First-principles data

[CHGNet 0.3.0 (machine-learned potential)] CuAu-ordered InGaP2: atomic volume = 23.0 Å³/atom
[DFT-PBE] monoclinic Li8SrCaB4O12 (P2/m): atomic volume = 10.6 Å³/atom
[MACE-MPA-0 (machine-learned potential)] beta-quartz SiO2: atomic volume = 14.0 Å³/atom [experimental value: volume = 13.23 Å³/atom (diffraction)]
[DFT (LDA)] trigonal Ga2TeSe (P3m1): atomic volume = 26.0 Å³/atom
[DFT (LDA)] monoclinic MgPb4SnSe2S4 (Pm): atomic volume = 24.7 Å³/atom
[DFT-PBEsol] tetragonal Li2ClF (P4/mmm): atomic volume = 12.7 Å³/atom
[GFN1-xTB (tight binding)] trigonal InGa5N6 (P31m): atomic volume = 13.6 Å³/atom
[DFT-PBEsol] zinc-blende AlP (F-43m): atomic volume = 20.4 Å³/atom
[PBE+D3] monoclinic Mg2Cd3HgTe6 (C2): atomic volume = 34.0 Å³/atom
[PET-OMat-S (machine-learned potential)] orthorhombic FeCoB2 (Pmn21): atomic volume = 7.9 Å³/atom
[MACE-MPA-0 (machine-learned potential)] monoclinic PtIr2PdGe2Si2 (Pm): atomic volume = 15.5 Å³/atom
[MACE-MPA-0 (machine-learned potential)] monoclinic RhNi2Al3 (C2/m): atomic volume = 12.7 Å³/atom